crystal & symmetry & case & method & remark & result & lab value \\
\hline
SbTaP2Cl2 & P-6m2 & - & DFT (r2SCAN) & - & density of states N(E) averaged over approximately E_F ± 0.2 eV 0.563 states/eV per atom & - \\
TiVO4 & P21/m & under biaxial strain of -4.5% in the (100) plane & DFT (PBE) & doubtful: the cell's symmetry or starting geometry may have kept it from a lower structure & volume 16 Å³/atom & - \\
Cs2FeCdGe6N6 & Fm-3m & - & DFT-LDA & - & directionally averaged hole effective mass (harmonic mean) 0.621 mₑ & - \\
Ta2Si & I4/mcm & under biaxial strain of -1.5% in the (100) plane & DFT (PBEsol) & - & volume 16 Å³/atom & - \\
LiErSe2 & R-3m & under biaxial strain of -1.2% in the (0001) plane & PBE+U & - & maximum site-projected spin moment 2.995 Bohr magnetons & - \\
Si2GeN4 & P21/m & - & DFT (PBEsol) & - & min. Ge–1NN distance 1.818 Å; maximum first-shell bond length around germanium 1.852 Å & - \\
cubic perovskite ScRh3B & - & - & DFT (r2SCAN) & - & volume 14 Å³/atom & volume = 13.56 Å³/atom (diffraction) \\
α-NaFeO2-type LiInSe2 & R-3m & on the lattice of LiGdSe2 & DFT (PBEsol) & - & calculated smallest valence-to-conduction band gap at the same k-point 0.888 eV & unstrained LiInSe2 (Pna21): band gap = 2.85 eV \\
YRu2Ge2 & I4/mmm & - & DFT (PBEsol) & - & density of states N(E) averaged over approximately E_F ± 0.2 eV 0.550 states/eV per atom & - \\
CuPt-ordered GaAlAs2 & R3m & - & DFT (PBE) & doubtful & ε_∞ (isotropic average) 12.37 & - \\
FeRhPtAl & Pmmm & +3% uniaxial strain parallel to [010] & PET-OMat-S (machine-learned potential) & - & strain energy 6.524 meV/atom; σ (uniaxial, tension positive) 5.047 GPa & - \\
NbCo2Ni & P4/mmm & - & WC & - & formation enthalpy -0.3 eV/atom & - \\
MnRhLi2 & Fm-3m & under 3 GPa & LDA (VWN) & - & density of states N(E) averaged over approximately E_F ± 0.2 eV 0.367 states/eV per atom; mean Fermi speed 4.907 10⁵ m/s; spin polarization around the Fermi energy -16.43 %; maximum site-projected spin moment 3.885 Bohr magnetons & - \\
ZnI2O6 & P21 & under biaxial strain of -1.5% in the (001) plane & PBE0@PBE & - & calculated smallest valence-to-conduction band gap at the same k-point 5.582 eV & - \\
In6Se5S & - & isolated sheet, +2.4% equibiaxial in-plane strain & DFT (PBEsol) & - & E_vac − E_CBM 4.7 eV & - \\
NbMo3C2N2 & Pm & under biaxial strain of -2.4% in the (010) plane & LAK & - & density of states N(E) averaged over approximately E_F ± 0.2 eV 0.297 states/eV per atom & - \\
NaNbS3 & R3c & - & DFT (PBE) & - & wavenumber of the lowest-lying optical phonon at the Brillouin zone centre (negative if imaginary) 49.18 cm-1 & - \\
ZnSiS3 & - & sheet & DFT-LDA & - & formation enthalpy -0.6 eV/atom & - \\
MgZnO2 & Cm & under biaxial strain of +3% in the (001) plane & DFT (PBEsol) & - & average electron effective mass 0.25 mₑ & - \\
MoVSi & F-43m & - & MACE-MPA-0 (machine-learned potential) & - & bulk modulus K 141 GPa & - \\
Ge3Si & P3m1 & -2.4% uniaxial strain along [1-100] & DFT (PBE) & - & volume 23 Å³/atom & - \\
pyrite-type OsSe2 & - & - & DFT (PBE) & - & density 10.63 g/cm3; mean nearest-neighbour distance 2.498 Å; a-axis length 6.013 Å; ⟨d⟩ from the Os site to its 6 NNs 2.498 Å & a = 5.945 Å (pyrite type) \\
LuNiFeO4 & R3m & under biaxial strain of +3.6% in the (0001) plane & DFT (PBE) & - & a-axis length 3.542 Å; c-axis length 23.54 Å; density 6.886 g/cm3; mean nearest-neighbour distance 1.967 Å; min. Ni–1NN distance 1.955 Å; maximum first-shell bond length around nickel 2.107 Å & - \\
L10 NiFe & - & - & DFT (r2SCAN) & - & magnetic moment per atom 1.8 μ_B/atom & Fe0.5Ni0.5 (alloy, Fm-3m): saturation moment per atom = 1.69 μB (experimental value quoted from Swartzendruber et al.) \\